Calculated properties

* ScAgS2 (C2): PBE0 calculated lowest direct bandgap 3.533 eV
* Ga2AlB3N2As4 (Cm): PET-MAD-S 1.6 (machine-learned potential) G_Hill 79.30 GPa, polycrystalline Young's modulus (Hill) 193.7 GPa, maximum zone-centre vibrational frequency of the computational cell 911.5 cm⁻¹, ΔH_mix relative to GaB2NAs2 (P3m1) and GaAl2NAs2 (P3m1) 109.8 meV/atom, isotropic Poisson ratio (VRH) 0.222, polycrystalline longitudinal sound velocity 6.633 km s⁻¹
* MgZn2S3 (P63mc), on the lattice of CdZn2S3: DD-PBE0 calculated lowest direct bandgap 3.749 eV
* ZrNb5 (Cmmm): PBEsol density of states within about 0.2 eV of the Fermi energy 1.570 states/eV per atom, G_Hill 24.08 GPa, polycrystalline Young's modulus (Hill) 68.80 GPa, Drude ħω_p (rms average over x, y and z) 6.699 eV, direction-averaged ρλ 5.212 10⁻¹⁶ Ω m², isotropic Poisson ratio (VRH) 0.428
* RuNi3 (I4/mmm): HSE06 Fermi velocity averaged over the Fermi surface 4.159 10⁵ m/s, G_Hill 113.1 GPa, polycrystalline Young's modulus (Hill) 295.3 GPa, c11 343.6 GPa, c12 215.8 GPa, c13 199.6 GPa
* TiO2(B) (C2/m): r²SCAN lowest zone-center optical phonon frequency (negative if imaginary) 126.3 cm⁻¹, average lattice thermal conductivity at 300 K 8.383 W/m·K, isotopically pure lattice thermal conductivity κ_pure at 300 K, averaged over x, y and z 8.404 W/m·K [lab value: TiO2 (phase not stated): thermal conductivity = 0.09 W/(cm K) (273 K)]
* LiBa2AgAs2 (P-6m2): PBE0-1/3 calculated lowest direct bandgap 2.211 eV
* Ti2ZrVGe2 (P-4m2): PBEsol+DMFT highest long-lived on-site d-electron moment in the paramagnetic (PM) phase 0.506 μB, maximum instantaneous local moment of a d shell 1.968 μB, mass enhancement factor 1.313
* Sr2TeBr2 (R-3m): GLLB-SC m_h* (harmonic average over directions) 0.845 m0
* MgScRh (I4mm): PET-OMat-S (machine-learned potential) ΔE_f -0.59 eV/atom
* Ti8Mo2NiPd (I4/mmm): EAM (force field) (remark: doubtful: the cell is unstable against strain in DFT) c44 84.10 GPa, isotropic Poisson ratio (VRH) 0.345, polycrystalline longitudinal sound velocity 5.720 km s⁻¹, transverse elastic wave velocity in the polycrystal 2.782 km s⁻¹, Debye temperature from elastic constants 364.9 K
* α′-CoFe, biaxially strained by +2.4% in the (110) plane, cell otherwise fixed: MEAM (force field) (remark: without LO-TO splitting) highest Γ-point phonon frequency 275 cm⁻¹
* CdGeAsSb (Cc), +2% biaxial strain in the (100) plane: r²SCAN E_strain 7.452 meV/atom, mean in-plane normal stress in the tension-positive convention 2.060 GPa
* GePb5C2 (R3m): PET-MAD-S 1.6 (machine-learned potential) c44 1.03 GPa, isotropic Poisson ratio (VRH) 0.419
* Ga4Al4TeSe7 (P3m1): DD-RSH-CAM+SOC calculated lowest direct bandgap 1.873 eV
* ScAgTe2 (R3m): mBEEF mean atomic volume 29.3 Å³/atom
* ScBr2Cl (P1): PBE0 calculated electronic band gap 5.11 eV
* TiPdGe (P-62m), +3.6% biaxial strain in the (0001) plane: rev-vdW-DF2 mean atomic volume 16.1 Å³/atom [lab value: unstrained TiPdGe (P-62m): volume = 15.52 Å³/atom (293 K, diffraction)]
* Ti3Ag (Pm-3n), biaxially strained by -3% in the (001) plane, cell otherwise fixed: LDA density of states within about 0.2 eV of the Fermi energy 1.196 states/eV per atom
* Li2CaOS (P4/mmm): HSE06 ρ_calc 2.340 g/cm^3, nearest-neighbor distance averaged over all atoms 2.209 Å, length of lattice vector a 3.954 Å, unit-cell parameter c 4.631 Å, ⟨d_NN⟩ (S site, 12-fold coordination) 2.962 Å
* TeAsBr (P3m1): HSE06+D3 calculated electronic band gap 1.51 eV
* Sr2PN (Cm): r²SCAN density of states within about 0.4 eV of the Fermi energy 0.498 states/eV per atom, maximum zone-centre vibrational frequency of the computational cell 887.2 cm⁻¹
* Pb3CdSnS5 (R3m), -1% strain applied along the [0001] axis: PET-OMat-S (machine-learned potential) lowest zone-center optical phonon frequency (negative if imaginary) 31.25 cm⁻¹
* Cs2Na2OIBr (I4mm): PBEsol G_Hill 6.11 GPa, polycrystalline Young's modulus (Hill) 15.90 GPa, c11 28.87 GPa, c12 22.51 GPa, c13 2.47 GPa
* ordered InP0.8Sb0.2 (Cm), +2% strain applied along the [100] axis: HSE06 mean atomic volume 27.6 Å³/atom
* Ta2WMoC2 (Pm): LDA (remark: doubtful: it includes the strain energy of another functional's geometry) ΔE_f -0.38 eV/atom
* MgIr2Sn2 (P-3m1): r²SCAN lowest zone-center optical phonon frequency (negative if imaginary) 77.23 cm⁻¹
* YZn2Ga (Amm2): r²SCAN intrinsic resistivity at 300 K 28.8 micro-ohm cm
* ScSbSe3 (P21/m), +2% strain applied along the [100] axis: r²SCAN calculated electronic band gap 0.79 eV
* Ba2CaB2O6 (R-3m): PET-OMAD-S (machine-learned potential) (remark: without LO-TO splitting) highest Γ-point phonon frequency 1200 cm⁻¹
* TiNbGaAl (Pmmm): vdW-DF3-opt2 calculated electronic band gap 0.00 eV
* Na2AcYS4 (P2/m), external pressure of 3 GPa: HSE06 mean atomic volume 23.5 Å³/atom